Compound, Symmetry, System, Functional, N(E) within ~0.2 eV of EF [states/eV per atom], avg. Fermi velocity vF [10⁵ m/s], Polarization-averaged intraband plasma energy [eV], ab-plane unscreened plasma frequency [eV], Intraband plasma energy for polarisation parallel to the c axis [eV], Direction-averaged ρλ [10⁻¹⁶ Ω m²], measured
Ag, Fm-3m, +1.5% biaxial strain in the (111) plane, SCAN+rVV10, 0.262, 14.58, 9.226, 9.191, 9.296, 8.599, "unstrained Ag (Fm-3m): plasma energy 9 eV (approximate, Drude plasma energy), plasma energy 9.2 eV (Drude fit with constant interband permittivity), plasma energy 8.9 eV (Drude fit to optical data)"